r²SCAN gives the (001) surface plane of SnSrS₂ (#11) (11.8 Å slab) a conduction band minimum below the vacuum level of 2.01 eV.
Experiment gives ScPd2Ga (Fm-3m) a volume of 15.97 Å³/atom (diffraction). r2SCAN+D3(BJ) gives ScPd2Ga (P63/mmc) a cell volume per atom of 16.7 Å3/atom.
PBEsol gives the (110) surface plane of SnCr₂Ag₂S₆ (#12) (10.3 Å slab) a conduction band minimum below the vacuum level of 5.12 eV.
r2SCANh predicts that KMgCsTe₂ (#12) has a calculated band gap of 2.51 eV.